When rhombohedral BiSbSe3 (space group R3m) is calculated with PBE+D3(BJ), the volume is 27 Å³ per atom.

We ran DFT-PBEsol on trigonal ScGa2Al3N6 (space group P3m1) and found that its volume is 11 Å³ per atom.

We ran DFT-PBEsol on monoclinic Y2ScGaN4 (space group Cm) and found that its volume is 13 Å³ per atom.

When In2TeS (space group P4/mmm) is calculated with PW91, the density of states within about 0.2 eV of the Fermi level is 0.361 states/eV per atom and the mean Fermi velocity is 8.964 10⁵ m/s.

When orthorhombic Pt3Cd3Ga2 (space group Pmm2) (under 4 GPa) is calculated with PET-MAD-S 1.6 (machine-learned potential), the volume is 17 Å³ per atom.

We ran DFT-PBEsol on monoclinic KLiH2O2 (space group Pm) ((100) biaxial strain, ε = -1%) and found that its calculated band gap is 3.0 eV.

When D022 VPt3 (space group I4/mmm) ([110] axis strained uniaxially by -2%) is calculated with DFT-PBEsol, the volume is 14 Å³ per atom. When unstrained VPt3 (I4/mmm) is measured, the volume is 14.36 Å³/atom (diffraction).

We ran SevenNet-l3i5 (machine-learned potential) on WMo3Si8 (space group C2/m) (-1.6% biaxial strain in the (001) plane) and found that its volume is 13 Å³ per atom.

We ran WC on an atomically thin sheet of GeBi2Te4 (remark: without LO-TO splitting) and found that its highest zone-center phonon is 163 cm⁻¹.

We ran rev-vdW-DF2 on orthorhombic SnGeTe2 (space group Pmn21) and found that its formation energy is -0.2 eV per atom.

When hexagonal Y2MnCoO6 (space group P-6m2) ((11-20) biaxial strain, ε = -1%) is calculated with DFT-PBEsol (remark: not the ground state), the lattice constant c is 11.16 Å.

When trigonal YScGaN3 (space group P3m1) (at the lattice parameters of YScInN3) is calculated with GW (G₀W₀@PBE), the calculated smallest direct gap is 2.615 eV.